1. ZrTaSi2 (Pmc21): PBEsol electronic density of states near the Fermi level (within about 0.4 eV) 0.442 states/eV per atom
2. AlBN2 (P3m1), under 20 GPa pressure: PBE (remark: without LO-TO splitting) highest-frequency Γ mode without LO–TO splitting 1196 1/cm
3. GaBNSb (P3m1): LDA average volume per atom 15.8 Å³/atom
4. GaScN2 (P4/mmm), -0.8% uniaxial deformation along [100]: r2SCAN strain energy per atom 0.865 meV/atom, uniaxial normal stress (compression negative) -3.182 GPa
5. OsMn3Si3 (Pnma): PBE largest single-site spin moment (m_max) 2.770 μB
6. MgB2ZrO6 (R-3), under biaxial strain of -0.75% in the (0001) plane: PBE (remark: doubtful) CBM effective mass 2.94 mₑ
7. Sb2Se8I (I422): PET-MAD-S 1.6 (machine-learned potential) (remark: without LO-TO splitting) highest-frequency Γ mode without LO–TO splitting 195 1/cm
8. InScTe3 (P3m1): PBE+D3(BJ) average volume per atom 33.5 Å³/atom
9. ZnSrOTe (Cmcm): PBE E_form -1.41 eV atom⁻¹
10. SrCl2 (P42/mnm), constrained to the CaCl2 lattice: HSE06@PBE computed energy gap 7.07 eV; vs measured: unstrained SrCl2 (Fm-3m): band gap = 7.5 eV (Cl K and L2)
11. SnHfS4 (P-4m2): PBE average volume per atom 21.9 Å³/atom
12. PdPtNb2Si2 (Pmn21), under biaxial strain of +2% in the (001) plane: PBEsol cell parameter a 3.860 Å, unit cell dimension b 6.526 Å, unit cell dimension c 7.259 Å, ρ 9.872 g/cm^3, mean NN distance 2.480 Å, shortest Nb–neighbor distance in the first coordination shell 2.651 Å
13. Pt5CoFe4 (P4/mmm), -2.25% uniaxial deformation along [100]: PBEsol unit cell dimension c 18.81 Å, ρ 15.85 g/cm^3, mean NN distance 2.615 Å, shortest Pt–neighbor distance in the first coordination shell 2.615 Å, largest Pt–ligand distance in the first coordination shell 2.678 Å, mean transverse strain ε_trans 0.550 %
14. cinnabar-type HgTe, under biaxial strain of -0.5% in the (0001) plane: HSE06 computed minimum direct band gap 1.272 eV; vs measured: unstrained HgTe (zincblende, F-43m): band gap = 0.0 eV (298 K, zero-gap, direct)
15. SiC (P63mc), +0.5% biaxial strain in the (0001) plane: PBEsol average volume per atom 10.4 Å³/atom; vs measured: unstrained SiC (R3m): volume = 10.36 Å³/atom (diffraction)
16. KInP2S7 (C2), +3% biaxial strain in the (010) plane: PBEsol average volume per atom 25.8 Å³/atom; vs measured: unstrained KInP2S7 (C2): volume = 24.74 Å³/atom (diffraction)
17. Hg5CdTe6 (C2), +3% (001) biaxial strain, out-of-plane dimension fixed: GLLB-SC CBM effective mass 0.33 mₑ
18. anatase TiO2 (I41/amd), +1.2% biaxial strain in the (001) plane: r2SCAN harmonic average of the effective mass of holes over crystal directions 1.450 mₑ; vs measured: unstrained TiO2 (anatase, I41/amd): hole mass = 0.8 m_e (298 K)
19. SnSi7 (P-43m), on the lattice of Si7Ge: PET-OMat-S (machine-learned potential) bulk elastic modulus 99 GPa
20. ZnMgSe2 (P3m1), P3m1 ordering, 38% unlike pairs: PET-MAD-S 1.6+D3(BJ) (machine-learned potential) E_form -1.15 eV atom⁻¹
21. scheelite WSrO4: rev-vdW-DF2 CBM effective mass 2.69 mₑ
22. MoTiS4 (P2/m), +3% (001) biaxial strain, out-of-plane dimension fixed: PBE+D3(BJ) mean NN distance 2.426 Å, shortest Ti–neighbor distance in the first coordination shell 2.422 Å, largest Ti–ligand distance in the first coordination shell 2.432 Å
23. half-Heusler CoTiAs, under 10 GPa pressure: GW (G0W0@PBE) computed energy gap 1.59 eV
24. InAu (R-3m): PBE+D3(BJ) (remark: doubtful: it includes the strain energy of another functional's geometry) E_form -0.10 eV atom⁻¹; vs measured: InAu (phase not stated): formation enthalpy = -10.8 kcal/mol (298.15 K)
25. CdCoSe2 (R3m): PET-OMat-S (machine-learned potential) Hill-averaged shear modulus G_H 16.98 GPa, Hill-averaged Young's modulus 45.76 GPa, elastic constant C11 73.87 GPa, elastic constant C12 36.80 GPa, elastic constant C13 36.22 GPa, elastic constant C33 84.62 GPa
26. rock-salt AlAs (Fm-3m): LDA (remark: doubtful: it includes the strain energy of another functional's geometry) total energy per atom referenced to the zinc-blende (B3) structure 209.4 meV/atom
27. CdLi3 (Fm-3m): r²SCAN+SOC electronic density of states near the Fermi level (within about 0.2 eV) 0.427 states/eV per atom, mean Fermi speed 8.264 10⁵ m/s
28. CaPbTi2O6 (P4mm), -1.2% uniaxial strain along [110]: LDA average volume per atom 11.6 Å³/atom
29. AlInO3 (P63/mmc), under 3 GPa pressure: PBEsol cell parameter a 3.240 Å, unit cell dimension c 11.85 Å, ρ 5.853 g/cm^3, mean NN distance 1.930 Å
30. AlGaN2 (P3m1), under biaxial strain of -3% in the (0001) plane: PBEsol cell parameter a 3.053 Å, unit cell dimension c 15.52 Å, ρ 4.961 g/cm^3, mean NN distance 1.883 Å, shortest N–neighbor distance in the first coordination shell 1.870 Å, largest N–ligand distance in the first coordination shell 1.948 Å
31. CuHFCl (R3m): LDA CBM effective mass 0.34 mₑ
32. HfMnO3 (Pnma): PBE+U largest single-site spin moment (m_max) 4.610 μB